First-principles data

With GFN1-xTB (tight binding), we obtain for Ga7PAs6 (R3m, rhombohedral) a volume of 23.8 Å³/atom.
Calculations on MgNiFe4O8 (R3m, rhombohedral) (biaxially strained by -2.4% in the (0001) plane, cell otherwise fixed) with rigid-ion Morse (force field) (remark: not the ground state) yield an energy relative to the unstrained cell of 17.31 meV/atom and a mean in-plane stress, positive in tension of -12.02 GPa.
With LDA, we obtain for ordered Sn0.25Si0.25Ge0.5 (P3m1, trigonal) a volume of 23.9 Å³/atom.
Calculations on MnPTe3 (C2, monoclinic) with r2SCAN yield a largest spin moment on one atom of 3.340 μB.
Calculations on SnPbHf2O6 (Amm2, orthorhombic) ((010)-plane biaxial strain: -1%) with LDA yield a mean electron mass of 0.33 m_e.
With PET-OMAD-S (machine-learned potential), we obtain for rock-salt AlAs (Fm-3m, cubic) an energy relative to the zinc blende structure of 203.5 meV/atom.
Calculations on tetragonal SiS2 (I-42d) with PBE+D3(BJ) yield a shear modulus (Hill average) of 21.63 GPa, a Young's modulus (Hill average) of 52.62 GPa, an elastic constant C11 of 59.53 GPa, an elastic constant C12 of -1.57 GPa and an elastic constant C13 of 32.11 GPa.
Calculations on AgNiAl3 (R3m) with MACE-MPA-0 (machine-learned potential) yield a shear modulus (Hill average) of 31.74 GPa, a Young's modulus (Hill average) of 85.67 GPa, an elastic constant C11 of 132.7 GPa, an elastic constant C12 of 78.04 GPa, an elastic constant C13 of 69.30 GPa and an elastic constant C33 of 155.7 GPa.
With PBE, we obtain for ordered AgCl0.6I0.4 (Immm, orthorhombic) ((001)-plane biaxial strain: +3%) (remark: doubtful) a hole mass (harmonic mean over directions) of 0.637 m_e.
With PBEsol, we obtain for InGaAl2O6 (Cm) (+1.5% biaxial strain in the (010) plane) a lattice constant a of 12.51 Å, a lattice constant b of 3.043 Å, a lattice constant c of 5.982 Å, a density of 5.015 g/cm³, a mean distance to the nearest neighbour of 1.861 Å and a shortest distance from Al to its first shell of neighbours of 1.776 Å.
Calculations on vacancy-ordered double perovskite Cs2TeBr6 (Fm-3m, cubic) with PBEsol yield a density of 4.511 g/cm³, a mean distance to the nearest neighbour of 2.965 Å, a lattice constant a of 10.87 Å and a mean distance from the Br site to its first shell of neighbours of 2.714 Å. When it is measured, a = 10.888 Å.
Calculations on ordered In0.25Al0.75P0.5As0.5 (R3m, rhombohedral) (at 1 GPa) with PBEsol yield a hole mass (harmonic mean over directions) of 0.270 m_e.
With HSE06@PBE, we obtain for ordered ZnSe0.5Te0.5 (R3m, rhombohedral) a computed band gap of 1.41 eV. Experimentally, ZnSe0.5Te0.5 (alloy, F-43m) has a band gap of 2.12 eV.
With MS2, we obtain for Pt3Se4S2 (R3) (remark: doubtful) a density of states within about 0.2 eV of the Fermi level of 0.108 states/eV per atom.
Calculations on Cs2FI (P4/mbm) with GW (G₀W₀@PBE) yield a computed smallest direct gap of 5.386 eV.
Calculations on In3Sn (Cmmm, orthorhombic) ((010)-plane biaxial strain: -0.75%) with PBE (remark: without LO-TO splitting) yield a top optical phonon of 108 cm-1.
With PBE, we obtain for TiNb2N3 (P-3m1) a volume of 10.4 Å³/atom.
Calculations on In8N5P3 (P3m1) with PET-OMat-S (machine-learned potential) (remark: without LO-TO splitting) yield a top optical phonon of 509 cm-1.
With r2SCAN, we obtain for a two-dimensional structure of HfSnSSe3 (ε_biax = +3% in plane) (remark: doubtful) an electron affinity of 5.88 eV.
Calculations on CuSn3O4 (Pmm2, orthorhombic) (at 4.5 GPa) with PBE+D3(BJ) yield a lattice constant a of 3.875 Å, a lattice constant b of 7.370 Å, a lattice constant c of 4.272 Å, a density of 6.584 g/cm³, a mean distance to the nearest neighbour of 2.066 Å and a mean distance from the Cu site to its 4 nearest neighbours of 1.947 Å.
Calculations on Sr4BiSb (Cmmm) with MACE-MPA-0 (machine-learned potential) yield a volume of 38.6 Å³/atom.
With PBEsol, we obtain for L11 NiCu an energy of formation of 0.01 eV/atom.
Calculations on Ti4O5 (I4/m, tetragonal) (at 6 GPa) with PW91 yield a computed band gap of 0.00 eV.
With BLYP, we obtain for rock-salt HfN (Fm-3m, cubic) a density of states within about 0.2 eV of the Fermi level of 0.328 states/eV per atom and a mean Fermi velocity of 10.27 10⁵ m/s.